First-principles data

Compound & Symmetry & Case & Method & Remark & Result & experimental value \\
\hline
Bi1 In1 Se3 & P21/m & - & PBE+D3 & - & enthalpy of formation -0.46 eV/atom & - \\
MgCd2SeTe2 & P3m1 & - & WC & doubtful: it includes the strain energy of another functional's geometry & enthalpy of formation -0.60 eV/atom & - \\
NiGa2S4 (nickel gallium sulfide) & P-3m1 & - & PBE+D3(BJ) & not the ground state & magnetic moment 0.29 Bohr magnetons per atom & - \\
1T-titanium diselenide & P-3m1 & neutral point defect O_i, 27-atom cell & PBE+D3(BJ) & - & electronic density of states near the Fermi level (within about 0.4 eV) 0.274 states/eV per atom & - \\
Ba2 La1 Nb1 O6 (010) & C2/m & 6.1 Å film & PBE & - & surface energy γ 0.84 J m⁻² & - \\
B2 S2 Te1 & - & neutral point defect V_S in a sheet, 35-atom cell & PBE & - & vertical height h between the lowest and highest atoms 6.444 Å; average outward movement of the atoms coordinating the defect site 0.133 Å; maximum displacement of a host atom from its unrelaxed position 0.178 Å & - \\
S4 Sn1 Zr1 & C2/m & two-dimensional crystal, 1 layer & LDA & - & energy of cleavage 0.26 J m⁻² & - \\
Al2 Ni3 & P4/mmm & point defect Cu_Ni (next to 4 Al and 10 Ni), 1 in 24 & PBEsol & - & electronic density of states near the Fermi level (within about 0.4 eV) 0.628 states/eV per atom; spin polarization around the Fermi energy -3.93 %; largest atomic spin magnetic moment 0.108 μ_B & - \\
TaRuSb & F-43m & - & r2SCAN & - & lattice parameter a 6.154 Å & a = 6.135 Å (experimental value quoted from Evers et al.) \\
ordered Sn0.25Si0.25Ge0.5 (11-20) & R3m & 8.2 Å film, hydrogen-capped & PBE+D3 & - & IP 4.53 eV & - \\
anatase (titanium dioxide) & - & (110) face, 12.0 Å film & r2SCAN+rVV10 & - & electron affinity χ 4.41 eV & TiO2 (anatase, I41/amd): electron affinity 4.1 eV (conduction band minimum relative to vacuum) \\
ordered Sn0.75Si0.25O2 & P2 & - & PBEsol & - & effective mass of electrons 0.21 m₀ & - \\
zinc-blende CdS & F-43m & (110) surface, 8.4 Å film & PBE & - & IP 6.02 eV & CdS (phase not stated): ionisation energy 6.7 eV (single crystal, (110) face, 1x1 surface) \\
ordered Hf0.5Zr0.5O2 (110) & I41/a & 7.1 Å film & HSE06@PBE & - & electron affinity χ 1.43 eV & - \\
Co1 Ir1 Si4 (11-20) & R-3m & 5.8 Å film & PBEsol & - & electronic density of states near the Fermi level (within about 0.2 eV) 0.524 states/eV per atom & - \\
Bi1 Se4 Ta1 & P2/m & two-dimensional crystal, 2 layers & PBE+D3(BJ) & doubtful & electronic density of states near the Fermi level (within about 0.2 eV) 0.129 states/eV per atom & - \\
Hf3SSe2Te3 & Cm & sheet, 2 layers & vdW-DF-cx & doubtful & work function φ 4.84 eV & - \\
Al1 C2 V1 (10-10) & P63mc & 11.4 Å film & PBEsol & - & surface energy γ 1.92 J m⁻² & - \\
GeAsSe & - & neutral Ge vacancy (site 1 of 2) in a sheet, 24-atom cell & PBEsol & - & IP 4.92 eV & - \\
B3 Re7 & P63mc & neutral point defect V_Re (site 1 of 3), 40-atom cell, Re-rich & SevenNet-l3i5 (machine-learned potential) & - & E_f 2.12 eV & - \\
Ba2 La1 O6 Ta1 (010) & C2/m & 12.1 Å film & r2SCAN & - & IP 5.13 eV & - \\
Mo1 Si6 W2 (001) & C222 & 19.7 Å film & LDA & - & work function φ 4.46 eV & - \\
argutite (germanium dioxide) & - & (001) face, 8.7 Å film & r2SCAN & - & surface energy γ 2.24 J m⁻² & - \\
Ge4 Hf2 Si2 Ta1 & C222 & - & PBE & - & electronic density of states near the Fermi level (within about 0.4 eV) 0.277 states/eV per atom & - \\
Pb3 S2 Se4 Ta3 & P321 & - & LDA & - & calculated band gap 0.00 eV & - \\
Ni1 Ru1 (101) & P4/mmm & 8.5 Å film & PBE & - & surface energy γ 2.03 J m⁻² & - \\
graphite (carbon) & P63/mmc & neutral point defect C_i, 48-atom cell, from the pure elements & r2SCAN+rVV10 & doubtful: it includes the strain energy of another functional's geometry & E_f 7.29 eV & - \\
MgZnO2 & P3m1 & - & PET-OMat-S (machine-learned potential) & - & mean atomic volume 12.3 Å3/atom & - \\
ordered In0.5Al0.5Sb & P-4m2 & neutral point defect Sb_Al, under +1% of biaxial strain in the (001) plane, 32-atom cell, from the pure elements & PET-OMat-S (machine-learned potential) & - & E_f 1.35 eV & - \\
ordered AlP0.5As0.5 & C2 & - & PET-MAD-S 1.6 (machine-learned potential) & - & Hill-averaged shear modulus GH 43.54 GPa; Young's modulus (Voigt–Reuss–Hill average) 108.8 GPa & - \\
cinnabar CdTe & P3121 & (10-10) surface, 5.2 Å film & PBE+D3 & doubtful: it includes the strain energy of another functional's geometry & surface energy γ 0.47 J m⁻² & - \\
Na4SeSO8 & F222 & neutral Na interstitial, 28-atom cell & HSE06@PBE & - & calculated largest Eg near the Fermi energy 2.234 eV; calculated HOMO-LUMO gap 2.162 eV; net spin magnetic moment per cell 1 μ_B; largest atomic spin magnetic moment 0.200 μ_B & - \\